Compound & Symmetry & System & Functional & Remark & Result & experiment \\
\hline
CaAl2Si2-type BaCd$_{2}$As$_{2}$ & - & external pressure of 0.5 GPa & r2SCAN & - & change in volume -0.970 % & - \\
CdHgSeTe & No. 156 & - & Stillinger-Weber (force field) & - & shear modulus (Hill average) 19.75 GPa; Young's modulus (Hill average) 51.94 GPa; elastic constant C11 74.54 GPa; elastic constant C12 34.35 GPa; elastic constant C13 31.31 GPa; elastic constant C33 78.43 GPa & - \\
NiAuSn & No. 139 & under uniaxial strain of +0.75% in the [100] direction & SevenNet-0 (machine-learned potential) & - & energy relative to the unstrained cell 0.284 meV/atom; uniaxial stress, positive in tension 0.684 GPa & - \\
NaScAg$_{2}$Cl$_{6}$ & No. 146 & (0001)-plane biaxial strain: +1.5% & r2SCAN & - & lattice constant a 6.871 Å; lattice constant c 17.75 Å; density 3.408 g/cm³; mean distance to the nearest neighbour 2.560 Å; shortest distance from Ag to its first shell of neighbours 2.642 Å; longest distance from Ag to its first shell of neighbours 2.999 Å & - \\
Al₄TeSeS₂Br₄ & P1 & - & SCAN+rVV10 & - & hole mass (harmonic mean over directions) 1.253 m_e; energy of mixing from Al2SeSBr2 and Al2TeSBr2 in the P-1 structure 4.928 meV/atom & - \\
hcp iridium & No. 194 & - & PBEsol & without LO-TO splitting & highest zone-center phonon frequency 206 cm⁻¹ & - \\
Ti$_{2}$WNi & No. 123 & - & r2SCAN+rVV10 & - & volume 15 Å³ per atom & - \\
MgCdSSe & No. 156 & (0001)-plane biaxial strain: +2% & PBEsol & doubtful & static dielectric constant 9 & - \\
PtRu$_{3}$ & No. 221 & - & r2SCAN & - & volume 14 Å³ per atom & - \\
Al$_{3}$GaSnAs$_{2}$Se & No. 8 & - & GW (G₀W₀@HSE06) & - & computed band gap 1.7 eV & - \\
Nb$_{2}$SiP & No. 99 & - & PBEsol & - & resistivity times mean free path, ρλ (mean over directions) 13.75 10⁻¹⁶ Ω m²; resistivity times mean free path, ρλ (in the basal plane) 10.70 10⁻¹⁶ Ω m²; resistivity times mean free path, ρλ (along c) 31.99 10⁻¹⁶ Ω m²; Poisson's ratio (Hill average) 0.266; longitudinal speed of sound in a polycrystal 6.536 km/s; transverse speed of sound in a polycrystal 3.691 km/s & - \\
YAgPb2S4 & P2/m & - & RS-DDH & - & computed band gap 1.7 eV & - \\
Ta$_{2}$MoRh & No. 123 & - & r2SCAN+rVV10 & - & density of states within about 0.2 eV of the Fermi level 0.641 states/eV per atom; mean Fermi velocity 4.531 10⁵ m/s & - \\
Ti$_{2}$RuZn & No. 123 & - & PBEsol & - & elastic constant C13 130.1 GPa; elastic constant C33 199.8 GPa; elastic constant C44 86.54 GPa; Poisson's ratio (Hill average) 0.294; longitudinal speed of sound in a polycrystal 6.070 km/s; transverse speed of sound in a polycrystal 3.276 km/s & - \\
CeCoGe3 & Fmm2 & - & PBEsol & - & volume 17 Å³ per atom & CeCoGe3 (I4mm): volume = 18.34 Å³/atom (diffraction) \\
Ba$_{3}$Sb$_{2}$O$_{8}$ & No. 166 & (0001)-plane biaxial strain: -2.4% & HSE06 & - & computed smallest direct gap 4.812 eV; energy relative to the unstrained cell 6.680 meV/atom; mean in-plane stress, positive in tension -2.624 GPa & - \\